Simulation summary

B1 tantalum(IV) carbide; PBEsol; length of lattice vector a: 4.439 Å; theoretical density: 14.65 g/cm^3; mean nearest-neighbour (NN) spacing: 2.219 Å; vs expt.: a = 4.457 Å (halite type), density 14.65 g/cm³ (cubic, single crystal, 298 K)
BaCu₂Se₂ (#139); optB88-vdW; calculated E_gap: 0.31 eV; vs expt.: BaCu2Se2 (Pnma): band gap 1.63 eV (diffuse reflectance)
Pt2CuAl (I-4m2); PBEsol; K_0: 214 GPa
TaNiSi (F-43m); PBEsol; C44: 80.47 GPa; Poisson's ratio (Voigt–Reuss–Hill average): 0.328; polycrystalline longitudinal sound velocity: 5.529 km/s; polycrystalline shear wave velocity: 2.799 km/s; Debye temperature from elastic wave velocities: 381.1 K
Ca₂ZnN₂ (#139), -0.8% biaxial strain in the (001) plane; PBEsol; hole conductivity effective mass (directional harmonic mean): 0.763 m_e; E_strain: 1.272 meV/atom; average in-plane stress (σ_xx + σ_yy)/2 (tensile > 0): -1.502 GPa
BeMgZnTe3 (P3m1); PBE; lowest ω_opt(Γ) (< 0 if imaginary): 37.34 cm^-1
GeSi₃ (#160); PET-MAD-S 1.6 (machine-learned potential); formation energy per atom: 0.00 eV per atom
L12 PdCu₃, -0.8% biaxial strain in the (001) plane; CHGNet 0.3.0 (machine-learned potential) (remark: without LO-TO splitting); maximum zone-center phonon frequency (no LO-TO splitting): 194 cm^-1
LiBC (lithium borocarbide) (#194), -0.5% uniaxial strain along [1-100]; PBEsol; ⟨ε_⊥⟩: 0.034 %
B2 LuAu (#221); PBE+D3(BJ); volume per atom: 21.3 Å^3/atom; vs expt.: volume 21.35 Å³/atom (diffraction)
HfZr2NbN4 (P-6m2); PBEsol; lowest ω_opt(Γ) (< 0 if imaginary): 104.6 cm^-1; phonon-limited in-plane resistivity ρ_ab at 300 K: 94.55 μΩ cm; phonon-limited resistivity along the c axis at 300 K: 15.43 μΩ cm; dimensionless electron–phonon coupling λ_el-ph: 0.508; mean free path of electrons at 300 K: 4.791 nm
HfVNb₂N₄ (#187); PBEsol (remark: without LO-TO splitting); maximum zone-center phonon frequency (no LO-TO splitting): 671 cm^-1